DFT results

formula	space group	system	functional	result	expt.
3R-MoTe2	R3m	+3% biaxial strain in the (0001) plane, other dimensions held	GW (G₀W₀@r²SCAN)	calculated band gap 0.81 eV	unstrained MoTe2 (2H, P63/mmc): band gap = 1.0 eV
monoclinic AsB$_4$N$_2$P	Pm, No. 6	at 4.5 GPa	r²SCAN+rVV10	volume 8.9 Å³ per atom	-
tetragonal Rh$_2$AgGe (rhodium silver germanide)	P4/mmm, No. 123	-	PET-OMat-S (machine-learned potential)	volume 15.0 Å³ per atom	-
tetragonal ordered HfSn$_{0.5}$Ge$_{0.5}$O$_4$	I-4m2, No. 119	-	r²SCAN+D3(BJ)-ATM	static ε$_r$ 21.7	-